Calculated properties

Compound; Space group; System; experiment; Functional; Result
ZrTi2N3; P-3m1; C substituting for N (site 2 of 4), 1 in 24; -; PBEsol; density of states within about 0.4 eV of the Fermi energy 0.366 states/eV per atom
α-sodium metavanadate; -; (001) surface plane, 11.1 Å film; bulk NaVO3 (C2/c): band gap = 3.1 eV (powder, 295 K, diffuse reflectance); HSE06; computed band gap Eg 4.75 eV
GaP; R-3m; neutral Ga vacancy, 28-atom cell, P-rich; -; SevenNet-0 (machine-learned potential); ΔEf 1.04 eV
Cd5ZnS3Se3; R3; Bi substituting for Se (site 3 of 3), 1 in 12; -; LDA; "total magnetic moment per cell 0.958 Bohr magnetons; largest single-site spin moment (m_max) 0.295 Bohr magnetons"